{"formula": "BaCaCoO4", "sg": "P21/m, #11", "xc": "r2SCAN+U", "V/N [Å³/atom]": 15.9}
{"formula": "Y2MnCo", "sg": "R3m, #160", "xc": "r2SCAN+rVV10", "V/N [Å³/atom]": 23.2}
{"formula": "NaFeS2", "sg": "C2/m, #12", "xc": "r2SCAN+rVV10", "V/N [Å³/atom]": 21.9, "observed": "NaFeS2 (I222): volume = 22.84 Å³/atom (diffraction)"}
{"formula": "PbMnCl4", "sg": "I41/amd", "xc": "r2SCAN+U+rVV10", "V/N [Å³/atom]": 29.6}